First-principles data

Q: What does PET-MAD-S 1.6 (machine-learned potential) give for Ag3Mg2Sc2Zn [P-4m2]?
A: The modulus of rigidity (Hill average) is 27.19 GPa, the Young's modulus (Voigt–Reuss–Hill average) is 71.78 GPa, the single-crystal elastic constant C11 is 114.9 GPa, the single-crystal elastic constant C12 is 25.70 GPa, the single-crystal elastic constant C13 is 58.17 GPa and the single-crystal elastic constant C33 is 84.76 GPa.

Task: estimate the r2SCAN meta-GGA result for Ti_Sc in C3Sc4 [I-43d] (substituted fraction x = 1/32).
Answer: a 7.187 Å, average of the 3 shortest interatomic distances from the doping site 2.066 Å and change in average atomic volume -0.653 %

Task: estimate the r2SCAN meta-GGA result for Rh3Ti2Y [P4/mmm].
Answer: a 3.090 Å, unit-cell parameter c 10.36 Å, theoretical density 8.283 g/cm^3, mean nearest-neighbour distance 2.687 Å and shortest nearest-neighbor distance 2.577 Å

Task: estimate the HSEsol result for GeLaMn [P4/nmm] (remark: doubtful: the result may owe much to the strain of another method's geometry).
Answer: average DOS within approximately ±0.4 eV of the Fermi level 0.465 states/eV per atom and spin polarization ratio near the Fermi energy -42.10 %

Q: What does r2SCAN meta-GGA give for S_Te in BeTe [P42/mnm] (substituted fraction x = 1/16)?
A: The a is 6.820 Å, the unit-cell parameter c is 3.979 Å, the average of the 4 shortest interatomic distances from the doping site is 2.182 Å and the change in average atomic volume is -2.645 %.

Q: What does rev-vdW-DF2 give for Au3Pd4Sn [I4/mmm] (remark: doubtful: it includes the strain energy of another functional's geometry)?
A: The formation energy from the elements is -0.20 eV atom⁻¹.

Q: What does PBEsol+DMFT give for the (100) surface of BaMnCoP2 [I-4m2] (3.8 Å film)?
A: The calculated Eg is 0.00 eV.

Task: estimate the r2SCAN meta-GGA result for the (11-20) surface of ZrTi2Pt3Si3 [P3m1] (6.3 Å film).
Answer: work function Φ 4.08 eV

Q: What does r2SCANh give for Ga_Zn in ordered Cs0.5Rb1.5ZnSn [Pm] (substituted fraction x = 1/8)?
A: The total spin moment ms of the cell is 1 μ_B and the largest local magnetic moment (spin contribution) is 0.066 μ_B.

Task: estimate the PBEsol+DMFT result for a (11-20) film of BaPdAs (about 9 Å thick, with Pt for the outermost Pd).
Answer: largest lasting magnetic moment of any d shell in the paramagnetic regime 0.033 μ_B, max. instantaneous d moment 0.642 μ_B and ratio of the quasiparticle effective mass to the band mass 1.007

Task: estimate the r2SCAN+D3(BJ)-ATM result for Mo4V5(110) [I4/mmm] (12.9 Å thick film).
Answer: average DOS within approximately ±0.2 eV of the Fermi level 0.901 states/eV per atom

Task: estimate the r2SCAN meta-GGA result for N_O (site 3 of 3) in AsLiO4Rb2 [Cmc21] (substituted fraction x = 1/24) (remark: doubtful: the cell isn't fully relaxed).
Answer: ΔE_sub 4.95 eV

Q: What does r2SCAN meta-GGA give for Fe_Ca in CaNbO3 [R3c] (substituted fraction x = 1/6) (remark: doubtful: the run may have ended in a false, metastable or unconverged electronic or spin state)?
A: The ΔE_sub is 4.97 eV.

Task: estimate the GGA-PBEsol result for Na substituting for Ca in CaCuPtGe2 [I-4m2] (1 in 5).
Answer: average DOS within approximately ±0.4 eV of the Fermi level 0.433 states/eV per atom

Task: estimate the r2SCAN meta-GGA result for C2RuU2(001) [I4/mmm] (12.3 Å thick film) (remark: doubtful).
Answer: spin polarization ratio near the Fermi energy 81.81 %

Q: What does optB86b-vdW give for V_Au^{×} (next to 8 Al and 3 Au) in Al6Au3Co [P3m1] (40-atom cell, chemical potentials of the pure elements) (remark: doubtful: it includes the strain energy of another functional's geometry)?
A: The formation enthalpy is 1.13 eV.

Task: estimate the GGA-PBEsol result for Cu3SSe3V [R3m].
Answer: hole conductivity effective mass (directional harmonic mean) 0.528 m_e and Cu3VSe4–Cu3VS4 mixing energy (P-43m endmembers as reference) -2.339 meV atom⁻¹

Q: What does r2SCAN meta-GGA give for Cr substituting for Mn in Na2MnSnSe4 [I-4] (1 in 4)?
A: The a is 6.950 Å, the unit-cell parameter c is 9.329 Å, the average of the 4 shortest interatomic distances from the doping site is 2.501 Å and the change in average atomic volume is -3.459 %.

Q: What does GGA-PBEsol give for Pt4Si4Ti3 [Immm]?
A: The average volume per atom is 15.0 Å^3/atom.

Task: estimate the HSE06 hybrid DFT result for Zn_Cd (next to 3 S and 1 Se) in Cd6S4SeTe [P1] (substituted fraction x = 1/24).
Answer: ΔE_sub -0.08 eV

Task: estimate the DFT-LDA result for the (101) surface of InGaTe2 [I4/mcm] (10.4 Å film).
Answer: work function Φ 4.43 eV

Task: estimate the r2SCAN meta-GGA result for Pb4Sn4SeS5Te2 [Fmm2].
Answer: average distance d_avg from Se to the 6 nearest atoms 3.029 Å

Task: estimate the HSE03 result for Al10CuPtW4 [I4/mmm].
Answer: compression modulus 170 GPa

Q: What does HISS give for an atomically thin sheet of NiO8Pt3 [R-3m] (2L)?
A: The ionization potential is 9.29 eV.

Q: What does HISS give for Al_Ge in B2BaGeO6 [R-3] (substituted fraction x = 1/7)?
A: The calculated largest Eg near the Fermi energy is 6.227 eV, the calculated energy gap between occupied and unoccupied states is 0.492 eV, the total spin moment ms of the cell is 1 μ_B and the largest local magnetic moment (spin contribution) is 0.105 μ_B.

Q: What does r2SCAN meta-GGA give for Pd substituting for Ir in CaNb2Ir2 [I4/mmm] (1 in 10)?
A: The a is 4.465 Å, the unit-cell parameter c is 10.37 Å, the average of the 5 shortest interatomic distances from the doping site is 2.632 Å and the change in average atomic volume is 0.375 %.

Q: What does r2SCAN+rVV10 give for V_Te^{×} in CdPb2Se2Te [Immm] (30-atom cell, chemical potentials of the pure elements)?
A: The formation enthalpy is 2.34 eV.

Task: estimate the GGA-PBEsol result for Al2InIr2NiTi3 [Amm2].
Answer: average DOS within approximately ±0.4 eV of the Fermi level 0.482 states/eV per atom

Q: What does r2SCAN meta-GGA give for a neutral Mg-on-Sn antisite (site 1 of 2) in Mg5AgSn4 [P4/mmm] (40-atom cell)?
A: The avg. 1NN radial relaxation around the defect (+ outward, − inward) is 0.029 Å and the displacement d_max of the most displaced host atom is 0.050 Å.

When undoped InGaS3 (P61) is measured, the band gap is 2.73 eV (imaging spectroscopic ellipsometry).
Task: estimate the HSE06 hybrid DFT result for P substituting for S (site 2 of 3) in InGaS3 [P61] (1 in 18).
Answer: calculated largest Eg near the Fermi energy 1.605 eV, calculated energy gap between occupied and unoccupied states 1.605 eV, total spin moment ms of the cell 1 μ_B and largest local magnetic moment (spin contribution) 0.440 μ_B

Task: estimate the HSE06 hybrid DFT result for Hf_Zr in Ni4P2Zr [P42/mnm] (substituted fraction x = 1/4).
Answer: ΔE_sub 0.32 eV

Q: What does HSE06 hybrid DFT give for Co2Rh(100) [P4/nmm] (10.3 Å thick film) (remark: doubtful)?
A: The work function Φ is 4.35 eV.